Calculated properties

compound; space group; system; functional; remark; result; experimental value
silicon(IV) oxide; P1, No. 1; biaxial ε∥ = -0.5%, (001) plane; Vashishta (force field); -; mean atomic volume 17 Å³/atom; unstrained SiO2 (P1): volume = 14.74 Å³/atom (diffraction)
WMo3S3Te5; Pm, No. 6; at p = 1 GPa; PBE0@PBE; -; theoretical minimum direct band gap 2.124 eV; -
NbMo3N4; C2/m; -; PBE; -; "minimum distance from Mo to its nearest neighbors 2.168 angstrom; longest Mo–neighbour distance in the first coordination sphere 2.227 angstrom"; -
GeSi3; R-3m; -; MACE-MPA-0 (machine-learned potential); -; bulk modulus K 81 GPa; -
zincblende cadmium monosulfide; F-43m, No. 216; uniaxially strained by +1.5% along [001]; PBEsol; -; "E_strained − E_unstrained 0.403 meV/atom; uniaxial stress σ (positive in tension) 0.434 GPa"; -
Sc2Ru3Pd3C2; P-4m2, No. 115; -; PET-OMat-S (machine-learned potential); without LO-TO splitting; highest-frequency Γ mode without LO–TO splitting 599 cm^-1; -
Au3In2Sb; C2/m, No. 12; -; PET-OMAD-S (machine-learned potential); -; formation enthalpy 0.0 eV/atom; -
Ta2Nb2TiC5; Cm, No. 8; biaxial ε∥ = -1.2%, (010) plane; PET-OMAD-S (machine-learned potential); -; mean atomic volume 11 Å³/atom; -